Calculated properties

With r2SCAN meta-GGA, we obtain for the neutral point defect Ag_Pd (site 3 of 3) in AgPd4Ca2Sb3 in No. 115 (30-atom cell) a mean radial displacement of the defect's first coordination shell (positive outward) of 0.026 angstrom and a largest atomic shift in the host crystal of 0.241 angstrom. Calculations on the point defect Sb_Se in Pb2SeTe in No. 160 (1 in 7) with r2SCAN meta-GGA (remark: doubtful) yield a net μ_spin per cell of 0.499 μB and a highest spin moment of any atom of 0.077 μB. With r2SCAN+D3(BJ), we obtain for the point defect Hf_Nb (site 1 of 2) in NbSe2 in No. 194 (1 in 12) a density of states N(E) averaged over approximately EF ± 0.4 eV of 0.588 states/eV per atom. Calculations on the point defect C_B (site 2 of 2) in AlNb2TaB8 in No. 191 (1 in 32) with r2SCAN meta-GGA yield a density of states N(E) averaged over approximately EF ± 0.4 eV of 0.252 states/eV per atom. Calculations on the point defect Y_La (9-fold site) in Ga3NiLa4 in No. 25 (1 in 16) with SevenNet-0 (machine-learned potential) yield an energy of substitution of -0.05 eV. With HSE12, we obtain for O substituting for C (site 3 of 8) in 24R-SiC in R3m (12.5% O) a theoretical width of the largest electronic gap close to EF of 0.987 eV and a theoretical occupied-unoccupied gap of 0.987 eV. In the lab, undoped SiC (24R, R3m) shows a band gap of 2.73 eV. With rVV10, we obtain for a 2D form of Mo2WS3Te3 in No. 8 (1 layer) (remark: doubtful) a CBM depth below vacuum of 4.91 eV. With SCAN+rVV10, we obtain for the point defect K_Sr in orthorhombic perovskite HfSrO3 in No. 62 (1 in 8) (remark: doubtful: it includes the strain energy of another functional's geometry) an energy of substitution of 4.90 eV. Calculations on CoPTe in No. 31 with r2SCAN meta-GGA yield a ΔHf of -0.25 eV per atom. With DFT (PBEsol), we obtain for the cubic Mg2Ge (110) surface (11.2 Å film) (remark: doubtful: the gap is so narrow that the bands may be crossed or inverted) a theoretical band-gap energy of 0.11 eV. In experiments on bulk Mg2Ge (Fm-3m), the band gap is 0.74 eV (extrapolated to 0 K). Calculations on Mn3N2 in No. 167 with PBEsol+DMFT yield a largest paramagnetic-state d-shell local moment at long times of 4.119 μB and a largest instantaneous d-shell moment m_inst of 4.234 μB. With TM, we obtain for a (10-10) thin film of AlSr (about 12 Å thick) a theoretical band-gap energy of 0.00 eV. Calculations on the neutral point defect V_Cl (1-fold site) in a sheet of AuAgCl4 (36-atom cell) with HISS yield a CBM depth below vacuum of 5.62 eV. Calculations on ferroelectric TaLiO3 in No. 161 with r2SCAN50 yield a theoretical band-gap energy of 8.82 eV. As measured, it has a band gap of 4.5 eV (UV absorption edge). Calculations on Ni3Rh2 in No. 166 with SevenNet-l3i5 (machine-learned potential) yield a VRH shear modulus G of 77.72 GPa, a Young's modulus (Voigt–Reuss–Hill average) of 208.6 GPa, a C11 of 350.3 GPa, a C12 of 170.2 GPa, a C13 of 137.6 GPa and a C33 of 383.6 GPa. Calculations on CrNaF6 in No. 225 with SevenNet-l3i5 (machine-learned potential) (remark: without LO-TO splitting) yield a highest Γ-point phonon frequency of 609 cm⁻¹. With r2SCAN meta-GGA, we obtain for a neutral Pb interstitial in Mg4PbP2As2 in P4/mmm (36-atom cell) a density of states N(E) averaged over approximately EF ± 0.4 eV of 0.397 states/eV per atom. Calculations on the neutral point defect Sb_Ge in Hf2GeSb in No. 194 (32-atom cell) with HISS yield a density of states N(E) averaged over approximately EF ± 0.4 eV of 0.354 states/eV per atom. Calculations on the neutral point defect V_Pd (10-fold site) in BiPd7As2 in No. 69 (30-atom cell) with r2SCAN+SOC yield a density of states N(E) averaged over approximately EF ± 0.4 eV of 0.463 states/eV per atom. With HSE06 hybrid DFT, we obtain for NaHS in No. 26 a median optical transition energy of 8.719 eV. With EAM (force field), we obtain for Zr6AuAg in I4/mmm a C44 of 47.35 GPa, a Poisson's ratio from the Hill-averaged bulk and shear moduli of 0.378, a longitudinal sound speed in the polycrystalline material of 4.141 km/s, a vt (polycrystal) of 1.832 km/s and a θD from elastic constants of 219.1 K. Calculations on the ZnKSb (11-20) surface in No. 187 (9.0 Å film) with HSE06 hybrid DFT yield an avg. NN distance rNN of 2.822 angstrom, a film thickness measured between the outermost atomic centers of 7.255 angstrom and a shortest interatomic contact of 2.475 angstrom. Calculations on the point defect Fe_Cd in CdCN2 in No. 166 (1 in 13) with DFT (PBEsol) yield an energy of substitution of 1.09 eV. Calculations on the AlGa2Ni4Y (11-20) surface in No. 166 (4.0 Å film) with PET-OMat-S (machine-learned potential) yield a surface energy of 1.45 J/m².